{"compound": "Hg3Mg2Te5", "space_group": "R-3m", "method": "HSE06 hybrid DFT", "calculated energy gap [eV]": 0.00}
{"compound": "trigonal In3Al3As5Sb", "space_group": "P3m1", "system": "same cell size and shape as In3Al3P5Sb", "method": "HSE06 hybrid DFT", "calculated energy gap [eV]": 0.46}
{"compound": "cubic La3Ag3Sb4", "space_group": "I-43d", "method": "evGW@r2SCAN", "calculated energy gap [eV]": 0.96}
{"compound": "SrAl2O4", "space_group": "P21", "system": "-1.5% biaxial strain in the (100) plane, other dimensions held", "experiment": "unstrained SrAl2O4 (P21): optical gap 6.5 eV (onset of fundamental absorption in VUV spectra)", "method": "mBJ", "calculated energy gap [eV]": 6.73}
{"compound": "rhombohedral NpNi2", "space_group": "R-3m", "method": "PBEsol+SOC", "calculated energy gap [eV]": 0.00}
{"compound": "Mo2W2S7Te", "space_group": "P3m1", "method": "GFN1-xTB (tight binding)", "calculated energy gap [eV]": 1.13}
{"compound": "orthorhombic Si2Te", "space_group": "Cmcm", "method": "HSE12s", "calculated energy gap [eV]": 0.00}
{"compound": "Al2Ga2N3As", "space_group": "P3m1", "system": "-2.4% uniaxial strain along [0001]", "method": "r2SCAN meta-GGA", "calculated energy gap [eV]": 0.00}
{"compound": "B2 CsBr", "system": "(110) in-plane biaxial strain of -0.8%", "experiment": "unstrained CsBr (CsCl type, Pm-3m): band gap 7.3 eV (mostly low-temperature values)", "method": "GW (G0W0 from r2SCAN)", "calculated energy gap [eV]": 6.98}
{"compound": "triclinic Na4AlGa3O8", "space_group": "P1", "method": "HSE12", "calculated energy gap [eV]": 5.42}
{"compound": "hexagonal LiO", "system": "(10-10) in-plane biaxial strain of -1.5%", "experiment": "unstrained LiO (P63/mmc): optical gap 3.0 eV (powder, 295 K, UV/Vis diffuse reflectance)", "method": "HSE06 hybrid DFT", "calculated energy gap [eV]": 4.71}
{"compound": "C2HCl5", "space_group": "Pnma", "system": "+2.4% uniaxial strain along [001], other dimensions held", "method": "SCAN0", "calculated energy gap [eV]": 7.22}
{"compound": "tetragonal Rb2SnCl4I2", "space_group": "I4/mmm", "method": "evGW0@r2SCAN", "calculated energy gap [eV]": 3.94}
{"compound": "C2As2F12N2Te4", "space_group": "P21/c", "system": "at 0.5 GPa", "method": "DFT-LDA", "calculated energy gap [eV]": 1.60}
{"compound": "Ba3ZrHf2O9", "space_group": "P4/mmm", "system": "at 3 GPa", "method": "r2SCAN meta-GGA", "calculated energy gap [eV]": 3.91}
{"compound": "rhombohedral P", "space_group": "R-3m", "system": "+1.2% axial strain in the [0001] direction", "experiment": "unstrained P (black phosphorus (orthorhombic), Cmce): band gap 0.33 eV (4.4 K, scanning tunneling spectroscopy)", "method": "vdW-DF-cx", "calculated energy gap [eV]": 2.90}